PET-OMat-S+D3(BJ) (machine-learned potential) predicts that 4H-SnS2 (P63mc) (+2.25% shear strain between [1-100] and [11-20]) (remark: without LO-TO splitting) has a top optical phonon of 358 cm⁻¹. When unstrained SnS2 (P-3m1) is measured, the highest zone-centre phonon is 339 cm⁻¹ (single crystal, room-temperature far-infrared reflectivity). RS-DDH predicts that sulvanite-type Cu3VTe4 (P-43m) has a theoretical band gap of 1.17 eV. MS2 gives Tl2CdZnF6 (Fm-3m) a volume of 15.5 Å³ per atom. LDA predicts that PbCl$_4$ (I$\bar{4}$2m) has a volume of 26.9 Å³ per atom. Experiment gives PbCl4 (C2/c) a volume of 30.40 Å³/atom (150 K, diffraction). PBEsol gives Ba2RhCu2 (R-3m) a volume of 29.9 Å³ per atom. GFN1-xTB (tight binding) gives GeSi2 (I41/amd) (at 0.5 GPa) a theoretical band gap of 0.16 eV. TASK gives InGaAlN3 (P3m1) a mean electron mass of 0.19 electron masses. PBEsol predicts that MgAs$_3$P (Pc) has a bulk modulus of 51 GPa. r²SCAN gives stannite-type Cu$_2$MnSnS$_4$ (remark: without LO-TO splitting) a top optical phonon of 342 cm⁻¹. r2SCANh+SOC predicts that Sr3AsBi (Pmmn) has a theoretical band gap of 1.19 eV. r²SCAN gives MgZrNi$_2$ (Immm) a volume of 15.0 Å³ per atom. HSE06+BSE predicts that SrCaSeTe (R3m) has a refractive index at 589 nm with excitons of 2.727.